PBEsol predicts that TiTa3Nb2N6 (R32, rhombohedral) has a theoretical bandgap energy of 0.00 eV.
DD-RSH-CAM gives 8H-ZnS (+0.8% biaxial strain in the (11-20) plane) a theoretical bandgap energy of 3.97 eV. Measurements on unstrained ZnS (8H, P63mc) find a band gap of 3.83 eV.
PBEsol gives Nb6Cd3Ag (Amm2, orthorhombic) a density of states within about 0.4 eV of the Fermi energy of 0.641 states/eV per atom, a GH of 50.41 GPa, an E_Hill of 133.9 GPa, a highest Γ-point phonon frequency of the simulation cell of 239.0 cm-1, a Poisson's ratio (Voigt–Reuss–Hill average) of 0.328 and a longitudinal wave velocity of the polycrystalline aggregate of 4.645 km/s.
r2SCAN gives MgB2GeN4 (I-42m, tetragonal) (-1.2% uniaxial strain along [100]) (remark: without LO-TO splitting) a highest optical phonon frequency at Γ of 942 cm-1.
r2SCAN predicts that AgCuMgSnTe4 (I-4) (-1% uniaxial strain along [001]) has an E_strained − E_unstrained of 0.280 meV atom⁻¹ and a σ (uniaxial, tension positive) of -0.281 GPa.
r2SCAN+rVV10 gives SiP (P-3m1, trigonal) a volume per atom of 20.7 Å³/atom. In experiments on SiP (Cmc21), the volume is 20.64 Å³/atom (293 K, diffraction).
PET-OMat-S (machine-learned potential) predicts that In4BP5 (R3m, rhombohedral) has a volume per atom of 23.5 Å³/atom.
PET-OMat-S (machine-learned potential) gives Mg4SSe3 (Pm-3m) (-1.5% uniaxial strain along [001], other dimensions held) an E_strained − E_unstrained of 1.758 meV atom⁻¹ and a σ (uniaxial, tension positive) of -1.923 GPa.